formula	symmetry	method	result	lab value
Ba2CeWO6	P-1	r2SCAN+U	computed least direct gap 0.44 eV; computed band gap with spin-orbit coupling 0.38 eV	-
Rb2Mg3O4	C2/c	r²SCAN	computed least direct gap 3.74 eV	-
LiTl2MnBr6	P21/c	r2SCAN+U+rVV10	computed least direct gap 0.21 eV; computed band gap with spin-orbit coupling 0.17 eV	-
K2AuNbSe4	Fddd	r2SCAN+rVV10	computed least direct gap 1.79 eV; computed band gap with spin-orbit coupling 1.78 eV	-
CaLu2O4	Cmcm	HSE	computed least direct gap 4.97 eV; computed band gap with spin-orbit coupling 4.73 eV; computed least direct gap with spin-orbit coupling 4.95 eV	-
Rb2TlBi	P21/m	r2SCAN+rVV10	computed least direct gap 0.52 eV; computed band gap with spin-orbit coupling 0.19 eV	-
Li4IrO5	P-1	HSE	computed least direct gap 2.18 eV	-
C8H8B2F4	P21/c	HSE	computed least direct gap 3.90 eV; computed band gap with spin-orbit coupling 3.90 eV	-
FrVO(PO4)	P212121	r2SCAN+U	computed least direct gap 2.67 eV; computed band gap with spin-orbit coupling 2.66 eV	-
Ba3ZnPu2O9	P-3m1	HSE	computed least direct gap 2.96 eV	-
RbH2AsO3Se	Cm	r²SCAN	computed least direct gap 3.39 eV	-
K2Pd2US4	C2/m	HSE	computed least direct gap 0.32 eV	-
Cs2MgS2	Ibam	r2SCAN+rVV10	computed least direct gap 3.41 eV	-
Li2PbHfF8	I-4	HSE	computed least direct gap 7.38 eV; computed band gap with spin-orbit coupling 6.54 eV; computed least direct gap with spin-orbit coupling 6.61 eV	-
NaBe2(BO3)F2	C2	HSE	computed least direct gap 7.97 eV; computed band gap with spin-orbit coupling 7.97 eV	-
CePH	P63/mmc	HSE	computed least direct gap 0.85 eV; computed band gap with spin-orbit coupling 0.84 eV	-
Cs2Sr3I8	C2/m	HSE	computed least direct gap 5.08 eV; computed band gap with spin-orbit coupling 4.77 eV; computed least direct gap with spin-orbit coupling 4.77 eV	-
ScWF6	R-3	HSE	computed least direct gap 3.79 eV	-
BaYAgO3	P21/m	HSE	computed least direct gap 3.76 eV; computed band gap with spin-orbit coupling 3.45 eV	-
Ca2ZnO3	Immm	HSE	computed least direct gap 4.70 eV; computed band gap with spin-orbit coupling 4.45 eV	-
FeSb2O4	P42/m	HSE	computed least direct gap 1.48 eV; computed band gap with spin-orbit coupling 1.45 eV	-
AlTe	Fmm2	HSE	computed least direct gap 2.50 eV; computed band gap with spin-orbit coupling 1.41 eV; computed least direct gap with spin-orbit coupling 2.42 eV	-
C2H6TeSBr4	P-1	HSE	computed least direct gap 2.67 eV; computed band gap with spin-orbit coupling 2.43 eV; computed least direct gap with spin-orbit coupling 2.51 eV	-
BiSiTe3	R-3	GW (G0W0@r2SCAN)	computed least direct gap 1.43 eV; quasiparticle weight at valence top 0.76; quasiparticle weight at conduction bottom 0.77; computed band gap with spin-orbit coupling 0.67 eV; computed least direct gap with spin-orbit coupling 0.67 eV	band gap 0.25 eV (infrared absorption edge)